DFT results

| compound | space group | system | measured | functional | calculated smallest direct gap [eV] |
|---|---|---|---|---|---|
| Ga2PAs | P3m1 | - | GaP0.5As0.5 (alloy, F-43m): smallest direct gap = 2.04 eV (polycrystal, 1e+17 carriers per cm³, 300 K, electroreflectance) | HSE06@PBE | 1.712 |
| tetragonal NbNO | #109 | at a pressure of 8 GPa | NbNO (P21/c): band gap = 2.1 eV (film) | GW (G0W0@PBEsol) | 2.239 |
| monoclinic In$_2$AlBN$_4$ | #8 | - | - | HSE06@PBE | 1.803 |
| spinel magnesium thioaluminate | - | - | MgAl2S4 (Pnma): optical gap = 4.33 eV (at 13 K, by optical absorption, on a single crystal) | PBE | 2.582 |
| tetragonal titanium dioxide | #137 | constrained to the HfO$_2$ lattice | unstrained TiO2 (anatase, I41/amd): smallest direct gap = 3.5 eV | B3LYP | 3.879 |
| orthorhombic perovskite SZO | #62 | -3% strain along [010], no Poisson relaxation | - | rSCAN | 4.339 |
| trigonal HfSnSe$_4$ | #164 | at a pressure of 3 GPa | - | HSE06 | 1.560 |
| alpha-quartz silica | #154 | - | SiO2 (P42/mnm): optical gap = 8.75 eV (single crystal, 290 K, optical absorption threshold) | PBE0@PBE | 8.604 |
| monoclinic ThCN | #12 | under biaxial strain of +2% in the (100) plane, other dimensions fixed | - | PBEsol | 2.078 |
| trigonal Mg$_2$HgS$_2$Se | #156 | constrained to the Cd$_2$HgS$_2$Se lattice | - | vdW-DF | 0.590 |
| tetragonal indium vanadate | #88 | - | - | PBE0 | 3.999 |
| tetragonal NaLaBiI | #123 | - | - | HSE06 | 0.218 |
| SrAl2TiO6 | R32 | - | - | HSEsol | 3.186 |
| orthorhombic BaMgHfTiO$_6$ | #47 | - | - | PBEsol | 2.269 |
| tetragonal SnZnO$_2$ | #99 | - | - | r²SCAN | 2.113 |
| monoclinic HfTiSi$_2$O$_8$ | #6 | -2% equibiaxial strain in (001) | - | PBE | 1.764 |